Computed values

[DFT-r2SCAN] Sc3NiPd2Sn3 (P-62m): B_0 = 115 GPa
[DFT-r2SCAN] Sc4Ni2In5 (P2/m): B_0 = 79 GPa
[DFT-r2SCAN] Y8GeP3S4 (R-3m): real part ε_1 of the complex permittivity for 633 nm light = 3.7, imaginary part of the dielectric function at 633 nm = 4.7
[DFT-r2SCAN] Li4MgPt2Al (P-4m2): real part ε_1 of the complex permittivity for 633 nm light = -16, imaginary part of the dielectric function at 633 nm = 11
[DFT-r2SCAN] LaGaO3 (P4/mbm): band-gap shift per unit pressure = 1.9 meV/GPa, calculated hydrostatic deformation potential of the gap (dE_g/dlnV) = -0.37 eV, bulk modulus B = 193 GPa; vs expt.: LaGaO3 (Pnma): bulk modulus = 165 GPa (second-order Birch-Murnaghan fit to published V-P data)
[DFT-r2SCAN] Sc4Ni5Al (P4/mmm): average Bader volume per Sc atom = 10.7 Å^3, average Bader volume per Ni atom = 19.5 Å^3, average Bader volume per Al atom = 8.2 Å^3
[r²SCAN+rVV10] C8H10Cu2I3NO2 (P-1): average net Bader charge per N atom = -1.34 e, average net Bader charge per H atom = 0.11 e, average net Bader charge per Cu atom = 0.33 e, average net Bader charge per C atom = 0.42 e, average net Bader charge per O atom = -1.19 e, average net Bader charge per I atom = -0.45 e
[r²SCAN+rVV10] ordered KBr0.625Cl0.375 (R-3m): volume per atom = 33.2 Å3/atom
[r²SCAN+rVV10] RhSe (Cmcm): reflectivity at 450 nm = 42 %, reflectivity at 550 nm = 37 %, reflectivity at 633 nm = 34 %, reflectivity at 650 nm = 34 %
[DFT-r2SCAN] Y4AuAl3 (P4/mmm): interband ε_2 at 0.5 eV = 32, interband ε_2 at 0.75 eV = 40, interband ε_2 at 1 eV = 29, interband ε_2 at 1.25 eV = 27, interband ε_2 at 1.5 eV = 32, interband ε_2 at 2 eV = 25
[r²SCAN+U] GaAlCrF6 (C2): B_0 = 32 GPa
[DFT-r2SCAN] YMg11Ni (C2/m): real part ε_1 of the complex permittivity for 633 nm light = -15, imaginary part of the dielectric function at 633 nm = 23
[DFT-r2SCAN] La2YAl2 (P4/mbm): average net Bader charge per La atom = 1.10 e, average net Bader charge per Y atom = 0.90 e, average net Bader charge per Al atom = -1.55 e
[DFT-r2SCAN] Cu3Ag2Au2 (C2/m): stiffness matrix element C46 = -1.2 GPa
[r²SCAN+rVV10] Rb2Mg2S3 (C2/m): m_e* (DOS) = 0.33 m_0, CB effective density of states at 300 K = 4.8e+18 per cm³, CB1–CB2 separation = 1.44 eV, effective mass of holes = 2.1 m_0, density of states effective mass of holes = 4.1 m_0, 300 K effective density of valence-band states N_V = 2.1e+20 per cm³
[r²SCAN+rVV10] HgSnBi2 (R-3m): formation energy = 0.10 eV/atom